{"formula": "(110) Ba5AgZn4 surface", "sg": "P4/mmm", "case": "11.3 Å film", "xc": "PBEsol", "surface energy [J/m²]": 0.48}
{"formula": "(100) Ta2MoSi2 surface", "sg": "P4/mbm", "case": "9.8 Å film", "xc": "N12", "density of states within about 0.2 eV of the Fermi level [states/eV per atom]": 0.492}
{"formula": "Ru3CuAl4", "sg": "Pmmm", "case": "Pb substituting for Al (next to 6 Al and 8 Ru), 1 in 16", "xc": "PET-MAD-S 1.6 (machine-learned potential)", "substitution energy [eV]": 3.34}
{"formula": "rock-salt tin(II) telluride", "sg": "Fm-3m", "case": "Pd replacing Sn (Pd_Sn), 1 in 16", "xc": "HSE06", "calculated gap between filled and empty levels [eV]": 0.000}
{"formula": "(101) Hf2Ni surface", "sg": "I4/mcm", "case": "10.0 Å film", "xc": "PET-OMat-S (machine-learned potential)", "surface energy [J/m²]": 1.73}
{"formula": "Pt2Cu", "case": "thin (0001)-oriented layer, about 13 Å thick, with Ni for the outermost Pt", "xc": "r2SCAN", "magnetic moment [μB per atom]": 0.23}
{"formula": "Hf2Nb2CN3", "sg": "P2/m", "xc": "HSE06", "calculated band gap [eV]": 0.00}
{"formula": "La2AgCu4Ge3", "sg": "P-4m2", "case": "neutral antisite Ge on the Cu sublattice (Ge_Cu) (site 2 of 3), 30-atom cell, from the pure elements", "xc": "r2SCAN", "formation energy [eV]": 0.69}
{"formula": "ThPdPb", "sg": "F-43m", "case": "Co replacing Pd (Co_Pd), 1 in 8", "xc": "MACE-MPA-0 (machine-learned potential)", "substitution energy [eV]": 1.38}
{"formula": "(110) La2AuGe surface", "sg": "Fm-3m", "case": "10.5 Å film", "xc": "HSE06", "work function [eV]": 2.94}
{"formula": "ZrSnSe4", "sg": "Imm2", "xc": "r2SCAN+rVV10", "lattice constant a [Å]": 3.801, "lattice constant b [Å]": 5.611, "lattice constant c [Å]": 14.91, "density [g/cm³]": 5.492, "mean distance to the nearest neighbour [Å]": 2.592, "mean spacing of the layers [Å]": 7.453}
{"formula": "δ-Sb2Te", "case": "I replacing Te (I_Te) (6-fold site), 1 in 12", "xc": "LDA", "density of states within about 0.4 eV of the Fermi level [states/eV per atom]": 0.345}
{"formula": "B4 magnesium selenide", "case": "Ge replacing Se (Ge_Se), 1 in 24", "xc": "HSE06", "calculated widest gap near the Fermi level [eV]": 0.895, "calculated gap between filled and empty levels [eV]": 0.722, "net spin moment of the cell [μB]": 2, "largest spin moment on one atom [μB]": 0.590, "lab value": "undoped MgSe (zinc blende, F-43m): band gap = 4.05 eV (300 K)"}
{"formula": "RbCuO2", "sg": "C2/c", "xc": "r2SCAN", "volume [Å³ per atom]": 19.7, "lab value": "RbCuO2 (Cmcm): volume = 19.50 Å³/atom (diffraction)"}
{"formula": "Pt3TeS5", "case": "neutral S monovacancy (V_S) (site 3 of 5) in a sheet, 27-atom cell, from the pure elements", "xc": "r2SCAN", "formation energy [eV]": 2.05}
{"formula": "(110) Heusler MnRu2Sn surface", "case": "6.5 Å film", "xc": "PBEsol", "remark": "not the ground state; doubtful", "spin polarisation near the Fermi level [%]": 18.94}
{"formula": "MgZr2Pt", "sg": "P4mm", "case": "(110) surface, 7.0 Å film", "xc": "PBEsol", "surface energy [J/m²]": 1.61}
{"formula": "Ba2Pd6SiP", "sg": "R-3m", "case": "neutral interstitial Ba (Ba_i), 30-atom cell, from the pure elements", "xc": "r2SCAN", "formation energy [eV]": 3.12}
{"formula": "(010) ordered Sr0.5Ca0.5O2 surface", "sg": "C2/m", "case": "7.1 Å film", "xc": "PBEsol", "surface energy [J/m²]": 0.65}
{"formula": "MoMn2B4", "sg": "Immm", "case": "neutral B monovacancy (V_B) (9-fold site), 35-atom cell", "xc": "r2SCAN", "largest shift of a host atom [Å]": 0.067}
{"formula": "ordered Si0.25Ge0.75SSe", "sg": "P1", "xc": "HSE06+D3", "density [g/cm³]": 3.493, "mean distance to the nearest neighbour [Å]": 2.231, "lattice constant a [Å]": 6.320, "lattice constant b [Å]": 6.849, "lattice constant c [Å]": 7.948, "mean distance from Si to its 4 nearest neighbours [Å]": 2.203}
{"formula": "Ca2SiO4 (C2S)", "sg": "C2/c", "xc": "PBEsol", "volume [Å³ per atom]": 13.4, "lab value": "Ca2SiO4 (P21/c): volume = 12.32 Å³/atom (diffraction)"}
{"formula": "(10-10) Hf2Ni4ZnAl surface", "sg": "P-3m1", "case": "10.5 Å film", "xc": "r2SCAN+rVV10", "density of states within about 0.2 eV of the Fermi level [states/eV per atom]": 0.540}
{"formula": "RbKTlFeO4", "sg": "I-4", "xc": "PBEsol", "remark": "not the ground state; doubtful: two programs disagree under PBEsol", "highest zone-centre vibration of the computed cell [cm⁻¹]": 562.0}
{"formula": "Rb2K4SbBi", "sg": "P-6m2", "xc": "LDA", "elastic constant C33 [GPa]": 32.65, "elastic constant C44 [GPa]": 3.94, "Poisson's ratio (Hill average)": 0.314}
{"formula": "SrCoRuGe2", "sg": "I-4m2", "case": "Ir replacing Co (Ir_Co), 1 in 5", "xc": "r2SCAN", "density of states within about 0.4 eV of the Fermi level [states/eV per atom]": 0.471}
{"formula": "LiSrSb", "sg": "P4/nmm", "xc": "PBEsol", "volume [Å³ per atom]": 26.9, "lab value": "LiSrSb (Pnma): volume = 27.29 Å³/atom (diffraction)"}
{"formula": "Pt3GeBi5", "sg": "P31m", "xc": "r2SCAN", "remark": "doubtful", "density of states within about 0.2 eV of the Fermi level [states/eV per atom]": 0.458}
{"formula": "GeSiCSn", "sg": "Cm", "case": "In substituting for Ge (site 1 of 3), 1 in 6", "xc": "HSE06", "density of states within about 0.4 eV of the Fermi level [states/eV per atom]": 0.064}
{"formula": "Li2MnF5", "sg": "C2/c", "xc": "r2SCAN+rVV10", "largest spin moment on one atom [μB]": 3.422}
{"formula": "(100) BaSnNb2O8 surface", "sg": "C2/m", "case": "9.0 Å film", "xc": "HSE06", "electron affinity [eV]": 4.10}
{"formula": "ordered Hf0.25Zr0.75As0.125P0.875", "sg": "P4/mmm", "case": "far pair", "xc": "HSE06", "remark": "doubtful: it includes the strain energy of another functional's geometry", "interaction energy of the pair (negative for attraction) [eV]": 0.073}